Simulation summary

Within r2SCAN meta-GGA, a (11-20)-oriented Fe3Sc2Si surface (P63/mmc) is found to have a work function of 3.8 eV.

a (011)-oriented SnPd5 surface (Cmme) was studied in RPBE, where its work function equals 4.7 eV.

The (110) surface of Co3CuAl4 (P4/mmm) was studied in r2SCAN meta-GGA, where its work function equals 4.7 eV.

a (100)-oriented In2AsS surface (P4/mmm) was studied in r2SCAN meta-GGA, where its work function equals 4.2 eV.

Within r2SCAN meta-GGA, the (10-13) surface of CaLaIn (P63/mmc) is found to have a work function of 3.0 eV.

Within r2SCAN meta-GGA, a (30-31)-oriented MgY3 surface (P63/mmc) is found to have a work function of 3.3 eV.

Within r2SCAN+rVV10, a (0001)-oriented Al3Pt2 surface (P-3m1) is found to have a work function of 4.3 eV.

a (0001)-oriented MgZn2-type Mg2Ba surface was studied in r2SCAN meta-GGA, where its work function equals 2.2 eV.

Within r2SCAN meta-GGA, a (010)-oriented Ta5TiC3 surface (C2/m) is found to have a work function of 3.8 eV.

The (001) surface of Ba5Ag2Au2 (Cmce) was studied in r2SCAN meta-GGA, where its work function equals 2.2 eV.

Within r2SCAN meta-GGA, a (110)-oriented Al4Sr surface (I4/mmm) is found to have a work function of 3.7 eV. In experiments on Al4Sr (body-centred tetragonal, I4/mmm), the work function is 3.05 eV (film, (001) face, UPS secondary electron cutoff).

Within r2SCAN meta-GGA, a (100)-oriented Ga6Pd surface (Cmcm) is found to have a work function of 4.4 eV.

Within r2SCAN meta-GGA, the (0001) surface of La5CuPb3 (P63/mcm) is found to have a work function of 2.8 eV.

a (100)-oriented Ga2ScTh2 surface (P4/mbm) was studied in r2SCAN meta-GGA, where its work function equals 3.5 eV.

The (001) surface of Ta2Te (P4/nmm) was studied in r2SCAN+D4, where its work function equals 3.7 eV.

a (021)-oriented D0a Ni3Nb surface (spin-unpolarized) was studied in r2SCAN meta-GGA, where its work function equals 4.7 eV.

The (20-1) surface of Sc6O5 (C2/m) was studied in r2SCAN meta-GGA, where its work function equals 3.0 eV.

Within r2SCAN meta-GGA, a (131)-oriented Sn3InY2 surface (Cmmm) is found to have a work function of 3.8 eV.

Within r2SCAN meta-GGA, a (110)-oriented GaZn3Sr surface (I4mm) is found to have a work function of 3.6 eV.

Within r2SCAN meta-GGA, the (10-10) surface of Hf2Zr6N (P-3m1) is found to have a work function of 3.6 eV.

a (111)-oriented B2 GaNi surface (Pm-3m) (spin-unpolarized) was studied in DFT-LDA, where its work function equals 4.9 eV.

Within r2SCAN meta-GGA, a (11-23)-oriented hcp Zr surface is found to have a work function of 3.3 eV. In experiments on Zr (P63/mmc), the work function is 4.21 eV (polycrystal, thermionic).

Within r2SCAN meta-GGA, a (111)-oriented beta-Pd3Mg surface is found to have a work function of 4.6 eV.

a (10-12)-oriented epsilon-NbN surface was studied in r2SCAN meta-GGA, where its work function equals 3.7 eV. In experiments on NbN (phase not stated), the work function is 3.92 eV.